Calculated properties

Mg2Si2P3As (No. 5) was studied in r²SCAN (remark: without LO-TO splitting), where its highest phonon wavenumber at q = 0 (without LO–TO splitting) equals 475 cm⁻¹. Within PBEsol, Ta3Pd2 (No. 139) (remark: doubtful: it relaxed to a cell whose proportions differ from the given one's by over 8%) is found to have an average DOS within approximately ±0.4 eV of the Fermi level of 0.726 states/eV per atom. AlGa2PBi2 (No. 119) was studied in SevenNet-l3i5 (machine-learned potential) (remark: without LO-TO splitting), where its highest phonon wavenumber at q = 0 (without LO–TO splitting) equals 290 cm⁻¹. Within HSE06, rock-salt TiC is found to have an average DOS within approximately ±0.4 eV of the Fermi level of 0.082 states/eV per atom. Within LDA, Y2ZrN3 (No. 164) (at a pressure of 12 GPa) is found to have an average volume per atom of 12.4 A^3/atom. MgZn3O4 (No. 215) was studied in PBEsol, where its average volume per atom equals 11.8 A^3/atom. TaMo3 (No. 10) was studied in HSE06 (remark: doubtful: it includes the strain energy of another functional's geometry), where its formation enthalpy equals -0.10 eV per atom. In experiments on Be2PN3 (Cmc21), a = 8.461, b = 4.878, c = 4.569 Å (powder X-ray diffraction, on the paper's own axes). Within r²SCAN, Be2PN3 (No. 36) is found to have a density ρ of 3.225 g/cm3, a mean nearest-neighbor separation of 1.658 Å, a lattice constant a of 8.432 Å, a lattice parameter b of 4.873 Å, a c-axis lattice parameter of 4.561 Å and a mean separation ⟨d⟩ between beryllium and its 4 closest neighbors of 1.757 Å. PdIn2 (No. 225) was studied in LDA, where its average volume per atom equals 20.7 A^3/atom. Within LDA, Al2In2PAs3 (No. 12) ((001) biaxial strain, ε = +1.2%) is found to have an average DOS within approximately ±0.2 eV of the Fermi level of 0.419 states/eV per atom. As4Te3SeCl4 (P1) was studied in r2SCAN+D3(BJ) (remark: doubtful: the cell and its end members may not have kept one structure), where its formation energy referenced to the C2/m phases of AsSeCl and AsTeCl equals 4.476 meV/atom. Within PBEsol, Al5Ge3 (No. 1) (keeping the Si5Ge3 lattice) is found to have a lowest Γ-point phonon frequency excluding acoustic modes (imaginary reported as negative) of 15.89 cm⁻¹. Within PBEsol, L12 PdCu3 (at a pressure of 3 GPa) (remark: without LO-TO splitting) is found to have a highest phonon wavenumber at q = 0 (without LO–TO splitting) of 258 cm⁻¹. Within r2SCAN+SOC, InSc2Hf (P4/mmm) is found to have a formation enthalpy of -0.29 eV per atom. Within HISS, La4Ga2Sn3Ge3 (No. 5) is found to have an average DOS within approximately ±0.4 eV of the Fermi level of 0.355 states/eV per atom. Within PBEsol, PtCu2Ga (P4/mmm) (remark: doubtful: differences from other cells or methods may come from unequal k-meshes, smearings or other settings) is found to have a lowest Γ-point phonon frequency excluding acoustic modes (imaginary reported as negative) of 114.0 cm⁻¹.